Simulation summary

Tl3VS4 (space group I-43m) by HSE06+D3 → unit-cell parameter a 7.417 angstrom; vs experiment: a = 7.504 Å (diffraction)
trigonal cesium bismuth bromide by r2SCAN0 → ΔHf -1.46 eV atom⁻¹
Rb2Cu2TiS4 (space group P42/mcm) by optB86b-vdW → ΔHf -1.14 eV atom⁻¹
SbO2 (space group Pna21) by PBE0 → volume 13.0 Å3/atom; vs experiment: volume = 12.90 Å³/atom (diffraction)